DFT-HSE06 run on In4GeS3 [Pmmn], (100) surface, 5.5 Å film finished: calculated E_g = 1.13 eV
DFT-PBEsol run on ytterbium cobalt oxide (YbCoO₃) [Pnma, #62], (001) face, t_film = 10.0 Å (remark: 4f levels left out) finished: ionization potential (IP) = 4.94 eV
DFT-HSE06 run on Mg-Y-Pt compound Mg₄YPt₂ [P4₂/mnm, #136], (001) face, t_film = 4.4 Å (remark: doubtful) finished: density of electronic states g(E) within roughly 0.2 eV on either side of the Fermi level = 0.666 states/eV per atom
DFT-r2SCAN run on lead tin selenide (Pb₃SnSe₄) [C2/m, #12] finished: lattice parameter a = 14.40 Å, b = 4.341 Å, c-axis length = 7.522 Å, D_calc = 7.577 g cm⁻³, average nearest-neighbor distance = 3.046 Å, cell angle beta (conventional cell) = 100.0 °
DFT-PBEsol run on terbium copper antimonide (TbCuSb₂) [P4/nmm, #129] finished: spin polarization around the Fermi energy = -83.84 %, largest atomic spin magnetic moment = 5.831 Bohr magnetons; vs expt.: ordered moment 7.8 μB (for Tb, 1.4 K, neutron powder diffraction)
HSE06+D3(BJ) run on ordered In₀.₅Ga₀.₅Se [P6̄m2, #187], V_{In}⁰ center (next to 1 In and 3 Se), calculated in a cell of 48 atoms finished: calculated gap between the highest occupied and lowest unoccupied levels = 0.000 eV
SCAN+rVV10 run on Ti-Sn compound Ti₂Sn [P6₃/mmc, #194], W_{Ti} center (11-fold site), substituted fraction x = 1/24 finished: density of electronic states g(E) within roughly 0.4 eV on either side of the Fermi level = 0.875 states/eV per atom
PBEsol+SOC run on rhombohedral praseodymium aluminate finished: magnetization M = 0.39 μB per atom